Simulation summary

formula & space group & case & functional & volume [Å³/atom] & experimental value \\
\hline
trirutile-type Li$_{2}$TiF$_{6}$ & - & - & PBE & 11.1 & volume 10.64 Å³/atom (diffraction) \\
Ca2NI & R-3m & -1% uniaxial strain along [11-20] & CHGNet 0.3.0 (machine-learned potential) & 23.4 & - \\
InAlP2 & P-4m2 & -1% uniaxial strain along [001] & PBE & 23.3 & - \\
tetragonal GeO$_{2}$ & - & -1.5% [001] uniaxial strain & PET-OMAD-S (machine-learned potential) & 9.4 & unstrained GeO2 (P42/mnm): volume 9.21 Å³/atom (diffraction) \\
V2CO & P-6m2 & - & SevenNet-0 (machine-learned potential) & 10.8 & - \\
alpha-Co & P6$_{3}$/mmc, #194 & (0001) biaxial strain, ε = +1.2% & PBEsol & 10.5 & unstrained Co (P63/mmc): volume 11.08 Å³/atom (diffraction) \\
ordered Sn$_{0.5}$GeSi$_{1.5}$N$_{4}$ & Pm, #6 & - & PBEsol & 11.9 & - \\
Cu$_{3}$IBr$_{2}$ & P-3m1, #164 & - & MACE-MPA-0 (machine-learned potential) & 21.2 & - \\
BiAlO$_{3}$ & R3m, #160 & - & PBEsol & 11.0 & - \\
Zr$_{2}$WSiO$_{8}$ & R3m, #160 & +1.5% [0001] uniaxial strain & PBEsol & 26.0 & - \\
ThCoGa$_{4}$ & Cmcm, #63 & -1.5% [001] uniaxial strain & PET-OMat-S (machine-learned potential) & 18.0 & - \\
HfNb$_{7}$C$_{2}$N$_{6}$ & Pmm2, #25 & (100) biaxial strain, ε = -3.6% & PBE & 10.4 & - \\